Crystal & Space group & Case & Theory & Remark & Result & lab value \\
\hline
CoNi2Cu & #123 & on the lattice of CoPt2Cu & PBEsol+SOC & - & DOS near EF (about ±0.2 eV) 1.106 states/eV per atom; largest atomic spin magnetic moment 1.899 Bohr magnetons; maximum absolute site-resolved orbital moment m_orb 0.109 Bohr magnetons & - \\
SrLaS2F & P4/nmm & - & DFT-PBEsol & - & average volume per atom 23 Å³ per atom & - \\
Cs2PuCl6 & #164 & - & DFT (r2SCAN) & - & largest atomic spin magnetic moment 3.850 Bohr magnetons & - \\
AlSiS & #12 & - & AFQMC & - & cohesive energy of the solid 4.512 eV per atom & - \\
Sn2CGe & #186 & -2.4% biaxial strain in the (10-10) plane & hybrid DFT (HSE06) & - & DOS near EF (about ±0.2 eV) 0.097 states/eV per atom; E_strained − E_unstrained 13.02 meV atom⁻¹; average in-plane stress (σxx + σyy)/2 (tensile > 0) -4.176 GPa & - \\
BaSb2O6 & #12 & - & HISS & - & bulk modulus B 94 GPa & - \\
Hf2CN4 & P-3m1 & +1% uniaxial strain along [0001] & hybrid DFT (HSE06) & - & average volume per atom 12 Å³ per atom & - \\
Ac2YTl3Te6 & C2/m & - & hybrid DFT (HSE06) & - & formation energy from the elements -1.3 eV per atom & - \\
In2BiPO8 & #71 & - & RPA@r2SCAN & - & formation energy from the elements -1.5 eV per atom & - \\
Ga3P2Sb & #119 & at 1.5 GPa & N12 & - & theoretical minimum vertical band gap 0.707 eV & Ga3P2Sb (alloy, F-43m): band gap = 1.7 eV (film, spectroscopic ellipsometry) \\
Sc2AlSi2 & P4/mbm & - & DFT (r2SCAN) & doubtful & DOS near EF (about ±0.2 eV) 0.302 states/eV per atom & - \\
Sc2GeS & R-3m & - & r2SCAN+SOC & - & formation energy from the elements -1.5 eV per atom & - \\